Simulation summary

When FeO(OH) (Pnma) is measured, the bulk modulus is 112.3 GPa (powder, energy-dispersive XRD in a multi-anvil press to 7.5 GPa). At the r²SCAN+U+rVV10 level, lepidocrocite (FeO(OH)) (space group Cmc2<sub>1</sub>) shows a bulk modulus K of 101 GPa.

At the GW (G₀W₀@HSE06) level, Cd<sub>2</sub>Zn<sub>2</sub>TeSe<sub>3</sub> (space group C2) shows a computed band gap of 2.25 eV.

At the r2SCAN meta-GGA level, WMn<sub>2</sub>B<sub>4</sub> (space group Immm) shows a net magnetic moment μ of 0.60 μB per atom.

According to r2SCAN meta-GGA, B2 RuAl (310) has an E<sub>vac</sub> − E<sub>F</sub> of 4.18 eV.

According to derived from r²SCAN and from the RPA on the volume (on r²SCAN's orbitals), Ca<sub>2</sub>GaSbN<sub>4</sub> (space group Pmn2<sub>1</sub>) has a decrease in size with the random phase approximation of -0.4 %.

At the r2SCAN meta-GGA level, Al2Se2S (space group Imm2) shows a computed band gap of 2.75 eV.

According to r²SCAN+rVV10, Ge<sub>2</sub>Se<sub>3</sub> (space group R-3m) has a formation enthalpy of -0.20 eV per atom.

At the r2SCAN meta-GGA level, kagome FeGe shows a formation enthalpy of 0.01 eV per atom.

Experimentally, SiO2 (P42/mnm) has an optical gap of 8.75 eV (single crystal, 290 K, optical absorption threshold). At the HSE06 hybrid DFT level, α-quartz SiO2 (space group P3221) shows a computed direct gap E<sub>g</sub>^dir of 8.15 eV.

According to r2SCAN meta-GGA, the (103) surface of SrPd2Ge2 (space group I4/mmm) has a surface energy σ of 0.80 J/m2.

At the r2SCAN meta-GGA level, Cs<sub>2</sub>KSbF<sub>6</sub> (space group Fm-3m) shows a ρ of 4.21 g/cc, an energy relative to competing phases of 63 meV atom⁻¹ and a cohesive energy of 3.80 eV per atom.

According to r2SCAN meta-GGA, HfTa<sub>3</sub>N<sub>6</sub> (013) (space group P2<sub>1</sub>/m) has an E<sub>vac</sub> − E<sub>F</sub> of 4.31 eV.

According to r2SCAN meta-GGA, Sc<sub>5</sub>GeS<sub>4</sub> (space group I4/m) has a net magnetic moment μ of 0.00 μB per atom.

At the r²SCAN+rVV10 level, the (110) surface of Ag2HgSnSe2S2 (space group C2) shows a surface energy σ of 0.37 J/m2.

At the r²SCAN+rVV10 level, Sr2NiZn (space group R3m) shows a computed band gap of 0.00 eV.

At the r2SCAN meta-GGA level, TiTaSi (100) (space group Fddd) shows an E<sub>vac</sub> − E<sub>F</sub> of 4.30 eV.

According to r2SCAN meta-GGA, antiperovskite Mg3AsN (space group Pm-3m) has a ρ of 3.62 g/cc, an energy relative to competing phases of -35 meV atom⁻¹ and a cohesive energy of 3.45 eV per atom.

At the r2SCAN meta-GGA level, NbNi<sub>12</sub>Sb<sub>3</sub> (space group P4/mmm) (remark: the magnetic order is undecided) shows a maximum local magnetic moment of 0.25 μ_B, a μ_0M_s of 0.00 T, a Fermi-level spin polarization magnitude of 0.00 % and an energy change from FM to the most stable non-FM ordering of 0.0 meV per magnetic atom.

At the derived from DFT (r²SCAN) level, ZrP<sub>2</sub>Se<sub>6</sub> (space group P4<sub>2</sub>/m) (start: r²SCAN) shows a band gap of the r2SCAN starting point for G0W0 of 1.28 eV.

According to G0W0 with spin-orbit coupling, elpasolite Rb2NaAlF6 (space group Fm-3m) has a computed band gap of 12.21 eV.

At the r2SCAN meta-GGA level, TiSnSb (001) (space group Fddd) shows an E<sub>vac</sub> − E<sub>F</sub> of 4.28 eV.

At the r²SCAN+DMFT at 600 K with a fixed double counting, paramagnetic level, ZrFeCo (space group Imma) shows a computed paramagnetic-phase band gap from dynamical mean-field theory of 0.0 eV and a long-time μ<sub>loc</sub> (DMFT) of 0.85 μ_B.

According to diffusion Monte Carlo on cohesion (with LDA's fixed nodes), BeSiAsP (space group I2<sub>1</sub>2<sub>1</sub>2<sub>1</sub>) has an E<sub>coh</sub> (DMC) of 3.93 eV per atom.

At the AFQMC on cohesion (against r²SCAN) level, CaAg<sub>2</sub>S<sub>2</sub> (space group P-3m1) shows an auxiliary-field quantum Monte Carlo correction to the cohesive energy of -0.08 eV per atom.

According to HSE06 hybrid DFT, Ag2GaBO4 (space group I-4) has a computed direct gap E<sub>g</sub>^dir of 2.45 eV.

At the r²SCAN+rVV10 level, CaMg<sub>3</sub>(CO<sub>3</sub>)<sub>4</sub> (space group R32) shows a net magnetic moment μ of 0.00 μB per atom.

According to r2SCAN meta-GGA, the (110) surface of Ta5Ga3 (space group I4/mcm) has a surface energy σ of 2.53 J/m2.

According to derived from the RPA on the volume (on r²SCAN's orbitals), ordered Hf<sub>0.5</sub>Ti<sub>0.5</sub>C (space group R-3m) has a density (RPA) of 9.21 g/cc.

At the r2SCAN meta-GGA level, ZrMn<sub>4</sub>Ni<sub>15</sub> (space group P4/mmm) shows a bulk modulus K of 189 GPa.

According to r2SCAN meta-GGA, LiScF<sub>4</sub> (space group Pbcn) has a net magnetic moment μ of 0.00 μB per atom.

At the r²SCAN+rVV10 level, Sr(SH)I (space group P6<sub>3</sub>mc) shows a cell volume per atom of 29.3 Å³ per atom.

According to AMSET (on r²SCAN's bands), Ga2SiTe (space group I-42d) (light: 520, lifetime: 1, gap: G0W0, bands: semilocal) has an electron drift mobility in the PV cell of 273.9 cm² V⁻¹ s⁻¹ and a hole mobility in the cell of 300.0 cm² V⁻¹ s⁻¹.